Computed values

Task: estimate the BEEF-vdW result for α-BiB3O6 (space group C2).
Answer: K_0 52 GPa
In experiments on it, the bulk modulus is 38 GPa (high-pressure powder XRD).

Task: estimate the PBE+D3 result for cubic PrB6 (praseodymium boride) (space group Pm-3m).
Answer: formation energy -0.50 eV atom⁻¹

Q: What does PBE+D3 give for cubic SrCl2?
A: The V/N is 28.1 Å³ per atom.
Experiment gives it a volume of 28.30 Å³/atom (diffraction).

Task: estimate the PBE+U result for CaMn2O4 marokite.
Answer: spin magnetic moment μ_S on the manganese atom 3.35 μ_B
Experimentally, it has an ordered moment of 3.6 μB (orthorhombic, for Mn, 4.2 K).

Q: What does BEEF-vdW give for monoclinic TiS3 (titanium sulfide) (space group P2_1/m)?
A: The V/N is 20.1 Å³ per atom.
Experimentally, it has a volume of 18.12 Å³/atom (293 K, diffraction).

Q: What does revPBE+D3 give for tetragonal CdP2?
A: The V/N is 22.5 Å³ per atom.
In experiments on it, the volume is 23.04 Å³/atom (diffraction).

Q: What does BLYP give for monoclinic Pb7O4(BO3)Br3 (space group C2/c) (remark: it relaxed far from the starting structure)?
A: The length of lattice vector a is 17.614 angstrom, the cell parameter along the b axis is 9.256 angstrom, the c-axis lattice parameter is 22.884 angstrom and the beta is 99.04 °.

Q: What does PBE0 give for orthorhombic KH3Se2O6 (space group Pbcn) (on the r2SCAN+rVV10 structure)?
A: The calculated smallest direct band-gap energy E_g,dir is 6.84 eV.
As measured, it has an optical gap of 4.9 eV (single crystal, 298 K, approximate value, optical absorption edge).

Q: What does HSEsol give for cubic Y3Sc2Al3O12 (yttrium scandium aluminum oxide) (space group Ia-3d)?
A: The calculated smallest direct band-gap energy E_g,dir is 6.13 eV.
Experiment gives it a band gap of 6.0 eV (garnet, 298 K).

Q: What does DFT (PBE) give for ZnTe (zinc telluride) (remark: without LO-TO splitting)?
A: The top zone-centre optical mode is 168 1/cm.
Experimentally, it has a highest zone-centre phonon of 177 cm⁻¹ (zinc blende, single crystal, 300 K, off-resonance Raman).

Q: What does r2SCAN0 give for monoclinic CoPS3 (space group C2/m)?
A: The length of lattice vector a is 5.938 angstrom, the cell parameter along the b axis is 10.293 angstrom, the c-axis lattice parameter is 6.950 angstrom and the beta is 106.63 °.
In experiments on it, a = 5.895, b = 10.19 Å (monoclinic layered, single crystal, 160 K, single-crystal neutron diffraction, on the paper's own axes).

Q: What does RPBE give for cubic Ba4Au3Ge20 (barium gold germanide) (space group Pm-3n)?
A: The length of lattice vector a is 11.086 angstrom.
When it is measured, a = 10.797 Å (clathrate type I, 298 K).

Task: estimate the HSE06+D3 result for spinel CdCr2S4 (space group Fd-3m) (remark: D3 may have made this false).
Answer: V/N 18.7 Å³ per atom
In experiments on it, the volume is 19.05 Å³/atom (diffraction).

Q: What does DFT (PBEsol) give for Mg3Sb2 (space group P-3m1)?
A: The V/N is 25.8 Å³ per atom.
When it is measured, the volume is 26.18 Å³/atom (diffraction).

Task: estimate the DFT-LDA result for orthorhombic Na2SiO3 (space group Cmc2_1).
Answer: length of lattice vector a 10.376 angstrom, cell parameter along the b axis 5.986 angstrom and c-axis lattice parameter 4.726 angstrom
In the lab, Na2SiO3 (Cmc21) shows a = 10.43, b = 6.02, c = 4.81 Å (diffraction, on the paper's own axes).

Q: What does r2SCAN0 give for CdCl2-type CoCl2 (space group R-3m)?
A: The calculated smallest direct band-gap energy E_g,dir is 5.82 eV.
As measured, CoCl2 (R-3m) has an optical gap of 3.35 eV (single crystal, charge-transfer absorption edge).

Task: estimate the MS2 result for InN (indium nitride).
Answer: longitudinal sound velocity 5.46 km s⁻¹, shear-wave speed 2.75 km s⁻¹ and T_Debye 367 K
Experimentally, it has a Debye temperature of 660 K (wurtzite, calorimetric, calorimetry).

Task: estimate the CAM-B3LYP result for triclinic La4Cu6MnS10 (lanthanum copper manganese sulfide) (space group P-1) (on the r2SCAN structure).
Answer: calculated smallest direct band-gap energy E_g,dir 5.29 eV

Task: estimate the HSE06, corrected for spin-orbit coupling result for rhombohedral KIO3 (space group R3m).
Answer: formation energy -0.84 eV atom⁻¹
In the lab, KIO3 (monoclinic) shows a formation enthalpy of -121.5 kcal/mol (298 K).

Task: estimate the rVV10 result for monoclinic K2WO4 (potassium tungsten oxide) (space group C2/m).
Answer: calculated smallest direct band-gap energy E_g,dir 4.49 eV

Task: estimate the r2SCAN0 result for CaAlSiN3 (space group Cc).
Answer: V/N 11.5 Å³ per atom

Task: estimate the DFT-LDA result for rhombohedral Sn4As3 (tin arsenide) (space group R-3m).
Answer: formation energy -0.09 eV atom⁻¹

Q: What does DFT (PBE) give for tetragonal ZnBr2 (zinc bromide) (space group I4_1/acd) (remark: it relaxed far from the starting structure)?
A: The length of lattice vector a is 12.844 angstrom and the c-axis lattice parameter is 21.439 angstrom.
Experiment gives it a = 11.389, c = 21.773 Å (diffraction).

Q: What does BEEF-vdW give for spinel MnCr2S4?
A: The longitudinal sound velocity is 5.77 km s⁻¹, the shear-wave speed is 3.03 km s⁻¹ and the T_Debye is 378 K.

Task: estimate the DFT-LDA result for CaTe2O5 (space group P21/c).
Answer: optical permittivity ε_opt 4.12

Task: estimate the r2SCAN meta-GGA result for alpha-quartz GeO2.
Answer: cohesive energy E_coh 4.89 eV atom⁻¹
As measured, GeO2 (P3121) has a cohesive energy of 4.9094 eV per atom (hexagonal, 0 K).

Q: What does DFT (PBE) give for L12 FePt3 (space group Pm-3m) (remark: in its own antiferromagnetic order)?
A: The net magnetic moment μ is 0.00 μB per atom.
Experiment gives FePt3 (disordered, Fm-3m) a saturation moment per atom of 1 μB (disordered by plastic deformation, 24.9 at.% Fe).

Q: What does HSEsol give for HoPt2 (space group Fd-3m)?
A: The formation energy is -1.25 eV atom⁻¹.

Q: What does HSE06 hybrid DFT give for Co3O4 (space group Fd-3m)?
A: The calculated bandgap is 3.46 eV.

Task: estimate the LAK result for orthorhombic Tm2ZnS4 (thulium zinc sulfide) (space group Pnma) (on the r2SCAN structure) (remark: 4f levels left out).
Answer: calculated smallest direct band-gap energy E_g,dir 3.06 eV
Measurements on Tm2ZnS4 (Pnma) find a band gap of 3.6 eV (olivine type).

Q: What does r2SCAN with spin-orbit coupling give for InP (indium phosphide) (on the r2SCAN+rVV10 structure) (remark: by independent particles and with the shift to HSE06's gap, at long wavelengths)?
A: The optical refractive index is 3.01 and the birefringence is 0.000.
Measurements on it find a refractive index of 3.37.

Task: estimate the LAK result for hcp Cd.
Answer: V/N 25.2 Å³ per atom
In the lab, it shows a volume of 21.59 Å³/atom (diffraction).